First-principles data

We ran HSE06 on NaMnFeO5 [Cmc21] and found that its computed least direct gap is 1.63 eV.
When NaHgAs [Fddd] is calculated with r2SCAN+rVV10, the computed least direct gap is 1.46 eV.
When HgCdSi2P4 [I-4] is calculated with HSE06, the computed least direct gap is 1.99 eV.
We ran r2SCAN+rVV10 on MgTaSbO6 [P-31m] and found that its computed least direct gap is 3.75 eV.
When MnAl2VSe5 [Pm] is calculated with HSE06, the computed least direct gap is 1.48 eV.
When Al2WO6 [P-31m] is calculated with r2SCANh, the computed least direct gap is 4.12 eV, the density is 6.68 g/cm³ and the energy above competing phases is 39 meV/atom.
When Y2Zn2O5 [P21/c] is calculated with r2SCAN, the computed least direct gap is 2.85 eV.
When Ba3WO6 [P21/c] is calculated with HSE06, the computed least direct gap is 4.40 eV and the computed band gap with spin-orbit coupling is 4.24 eV.
We ran HSE06 on CdGeP2 chalcopyrite and found that its computed least direct gap is 1.67 eV and its computed band gap with spin-orbit coupling is 1.67 eV. Measurements on it find a band gap of 1.8 eV and a band gap of 1.72 eV.
We ran r2SCAN+U+rVV10 on Co(CO3)F [P2/c] and found that its computed least direct gap is 1.35 eV.
When SrF2 [P-62m] is calculated with HSE06, the computed least direct gap is 9.04 eV.
When Fe3GaO6 [P-1] is calculated with HSE06, the computed least direct gap is 3.59 eV, the density is 5.06 g/cm³ and the energy above competing phases is 19 meV/atom.
When NaF3 [R-3m] is calculated with HSE06, the computed least direct gap is 4.25 eV.
We ran r2SCAN+rVV10 on GeTa2O7 [P21/c] and found that its computed least direct gap is 3.09 eV.
We ran HSE06 on Ba2LaTaO6 [P21/c] and found that its computed least direct gap is 5.20 eV and its computed band gap with spin-orbit coupling is 5.08 eV.
We ran HSE06 on MoCuAsS [R3m] and found that its computed least direct gap is 1.72 eV.
We ran HSE06 on CsBi5Fe6O17 [C2] and found that its computed least direct gap is 3.07 eV.
When CaMnFeHfO6 [P21] is calculated with HSE06, the computed least direct gap is 2.32 eV.
When CH [P-3m1] is calculated with HSE06, the computed least direct gap is 4.50 eV.
When NaAuHfO3 [C2/m] is calculated with r2SCAN, the computed least direct gap is 2.17 eV.
We ran r2SCAN on KOsBeH7 [C2] and found that its computed least direct gap is 2.58 eV.
When VF2 [P42/mnm] is calculated with r2SCAN+U, the computed least direct gap is 2.60 eV.
When Li16Ba3Te11 [P4/mmm] is calculated with r2SCAN+rVV10, the computed least direct gap is 1.75 eV.
We ran HSEsol on Ba2ZnSb2 [Ibam] and found that its computed least direct gap is 0.93 eV, its computed band gap with spin-orbit coupling is 0.50 eV, its density is 5.56 g/cm³ and its energy above competing phases is -64 meV/atom.
We ran PBE0 on TlMg2OsO6 [C2] and found that its computed least direct gap is 3.02 eV and its density is 7.54 g/cm³.
When CuMn2S3 [Ibam] is calculated with HSE06, the computed least direct gap is 1.70 eV.
When MgAl3GeN5 [Pm] is calculated with r2SCAN, the computed least direct gap is 4.10 eV.
We ran r2SCAN on BaAuInO4 [P21/c] and found that its computed least direct gap is 1.88 eV.
When MgSc2O4 [Pnma] is calculated with HSE06, the computed least direct gap is 5.59 eV.
When Ge3N4 [Cm] is calculated with HSE06, the computed least direct gap is 1.90 eV and the computed band gap with spin-orbit coupling is 1.49 eV.
We ran HSE06 on chalcopyrite ZnGeP2 [I-42d] and found that its computed least direct gap is 2.04 eV. As measured, ZnGeP2 (I-42d) has a smallest direct gap of 2.34 eV (chalcopyrite, 298 K, at Gamma).
When MgB4O7 [Pmn21] is calculated with HSE06, the computed least direct gap is 7.40 eV.